Within r2SCAN+rVV10, Tl3AsSe3 in R3m is found to have a cell volume per atom of 28.8 A^3/atom. Experiment gives it a volume of 28.50 Å³/atom (diffraction).

hexagonal LaBr$_{3}$ was studied in r2SCAN+rVV10, where its cell volume per atom equals 31.0 A^3/atom. When it is measured, the volume is 30.98 Å³/atom (diffraction).